Computed values

compound, symmetry, case, experimental value, theory, remark, result
rhombohedral Hf2InN5Sc2, "R-3m, no. 166", -, -, SevenNet-l3i5 (machine-learned potential), -, heat of formation -1.50 eV per atom
cubic AuPd, "Pm-3m, no. 221", -, -, AM05, -, calculated band gap E_g 0.00 eV
rock-salt HfN, Fm-3m, -, "shear modulus 202 GPa (cubic), Young's modulus 411 GPa (rock salt), C11 679 GPa (rock salt), C12 119 GPa (295 K, neutron scattering)", DFT-PBE, -, N(E) within ~0.2 eV of E_F 0.313 states/eV per atom; average v_F 10.60 10⁵ m/s; VRH shear modulus G 159.2 GPa; polycrystalline Young's modulus (Hill) 399.6 GPa; stiffness matrix element C11 593.0 GPa; stiffness matrix element C12 111.1 GPa
SnSiC2, R3m, -, -, HSE06@PBE, -, calculated band gap E_g 1.74 eV
trigonal BGaN2, "P3m1, no. 156", -, -, DFT (LDA), -, m_e* 0.39 m_0
rhombohedral AgNi, "R-3m, no. 166", -, -, DFT (LDA), -, B_0 186 GPa
tetragonal MnO6SnSr2, "P4/mmm, no. 123", -, -, CHGNet 0.3.0 (machine-learned potential), not the ground state, B_0 124 GPa
KLiHI, P4mm, +3% biaxial strain in the (100) plane, -, DFT-PBE, -, calculated band gap E_g 3.66 eV
monoclinic CuFeI4, "Cm, no. 8", -, -, rev-vdW-DF2, -, heat of formation -0.37 eV per atom
triclinic vanadia (V2O5), "P-1, no. 2", -, "V2O5 (Pmmn): optical gap 2.31 eV (powder, diffuse reflectance)", DFT-HSE06, -, calculated band gap E_g 3.21 eV
S8Sn3V, -, 2D slab, -, DFT-PBEsol, "doubtful: a missing or small moment may come from starting with too little spin, or none", N(E) within ~0.2 eV of E_F 0.505 states/eV per atom
hexagonal Br3CsTi, "P63/mmc, no. 194", "biaxial ε_∥ = +1%, (0001) plane", -, PET-OMat-S (machine-learned potential), -, total energy per atom referenced to zero strain 0.525 meV atom⁻¹; half-trace of the in-plane stress tensor (compression negative) 0.238 GPa
D022 NbPd3, -, -, -, DFT-r2SCAN, -, calculated band gap E_g 0.00 eV
trigonal CoPdPt, "P3m1, no. 156", -, -, DFT-PBE, -, N(E) within ~0.2 eV of E_F 1.034 states/eV per atom; average v_F 3.880 10⁵ m/s; degree of spin polarisation around E_F -64.20 %; maximum site-projected spin moment 1.982 μB
tetragonal AgBaGeLiSe4, "I-4, no. 82", uniaxial strain ∥ [001]: +2%, -, DFT-r2SCAN, doubtful, direction-averaged optical dielectric constant 5.906; mean long-wavelength refractive index 2.430
4H-carborundum, -, -, "hole mass 1 m_e (4H, 300 K)", DFT-PBE, -, m_h* (harmonic average over directions) 0.615 m_0
PtSi, Fm-3m, -, "PtSi (MnP type, Pnma): density 12.394 g/cm³ (X-ray density)", DFT-PBEsol, -, density ρ 11.87 g cm⁻³; ⟨d_NN⟩ 2.500 Å; unit cell dimension a 4.999 Å; min. NN distance for Pt 2.500 Å
trigonal Al10MoW, "P312, no. 149", at 12 GPa, -, DFT-PBE, -, mean atomic volume 14.2 Å³/atom
tetragonal KO6YZr2, "P4/mmm, no. 123", -, -, DFT-PBE, -, density ρ 4.819 g cm⁻³; ⟨d_NN⟩ 2.217 Å; unit cell dimension a 4.106 Å; lattice constant c 8.307 Å; Zr-site bond length averaged over the 6 nearest neighbours 2.080 Å
trigonal Al2AsSb, "P3m1, no. 156", -, -, PET-OMat-S (machine-learned potential), -, VRH shear modulus G 31.91 GPa; polycrystalline Young's modulus (Hill) 80.62 GPa; stiffness matrix element C11 102.1 GPa; stiffness matrix element C12 38.03 GPa; stiffness matrix element C13 28.51 GPa; stiffness matrix element C33 116.8 GPa
hexagonal Hf3P2S3, "P-62m, no. 189", "biaxial ε_∥ = -3%, (0001) plane", -, DFT-PBE, -, N(E) within ~0.2 eV of E_F 0.168 states/eV per atom; total energy per atom referenced to zero strain 38.60 meV atom⁻¹; half-trace of the in-plane stress tensor (compression negative) -10.95 GPa
CaPbTi2O6, P4mm, -, -, DFT-HSE06, -, "calculated direct gap E_g,dir 3.858 eV"
hexagonal PbSe2Ta, "P-6m2, no. 187", shear strain of +2.25% between the [0001] and [1-100] directions, -, DFT (LDA), -, N(E) within ~0.2 eV of E_F 0.440 states/eV per atom; average v_F 4.870 10⁵ m/s
tolbachite (CuCl2), C2/m, -, -, r2SCAN+rVV10, -, net magnetic moment μ 0.33 Bohr magnetons per atom